At the MACE-MPA-0 (machine-learned potential) level, BaLiP in P6₃/mmc, #194 shows an atomic volume of 25.5 Å³/atom.
According to DFT (PBEsol), orthorhombic BeSiN₂ (+1.6% (001) biaxial strain) has an atomic volume of 8.6 Å³/atom. When unstrained BeSiN2 (Pna21) is measured, the volume is 8.36 Å³/atom (diffraction).
At the rVV10 level, Sb₂O₂Se in P2₁/m, #11 shows an atomic volume of 22.9 Å³/atom.
At the hybrid DFT (HSE06) level, In₂CuAg in Pm, #6 shows an atomic volume of 19.8 Å³/atom.
At the MACE-MPA-0 (machine-learned potential) level, MgPd₅As in P4/mmm, #123 shows an atomic volume of 16.1 Å³/atom.
According to DFT (r2SCAN), Ca₃SiF₂ in Cmcm, #63 has an atomic volume of 21.4 Å³/atom.
According to HSE12s, VPd₂ in Immm, #71 has an atomic volume of 14.0 Å³/atom. When VPd2 (Immm) is measured, the volume is 14.18 Å³/atom (diffraction).
At the HSE06+D3 level, HfSeH₂ in R3̄m, #166 (-3% (0001) biaxial strain) shows an atomic volume of 12.0 Å³/atom.
At the hybrid DFT (HSE06) level, TiPtNiZn in I4̄m2, #119 (uniaxially strained by -1.5% along [100]) shows an atomic volume of 13.5 Å³/atom.
At the hybrid DFT (HSE06) level, Ag₂ZnPbS₄ in I4̄, #82 shows an atomic volume of 24.0 Å³/atom.
At the PET-OMat-S (machine-learned potential) level, InAl₅N₄As₂ in R3, #146 shows an atomic volume of 16.2 Å³/atom.
According to SevenNet-l3i5 (machine-learned potential), Mg2SiO4 in Cmc21 (+1.2% biaxial strain in the (001) plane) has an atomic volume of 9.1 Å³/atom. In experiments on unstrained Mg2SiO4 (Pnma), the volume is 10.37 Å³/atom (295 K, diffraction).
At the DFT (r2SCAN) level, CuAgHgSnS₄ in I4̄, #82 (+0.75% (001) biaxial strain) shows an atomic volume of 23.0 Å³/atom.
According to DFT (PBEsol), Ca₂NbN₃ in C2/c, #15 has an atomic volume of 15.1 Å³/atom.
According to DFT (r2SCAN), RbKPdH₂ in I4mm, #107 has an atomic volume of 22.3 Å³/atom.
According to DFT (LDA), ordered ZnS₀.₂Te₀.₈ in I4̄, #82 has an atomic volume of 25.4 Å³/atom.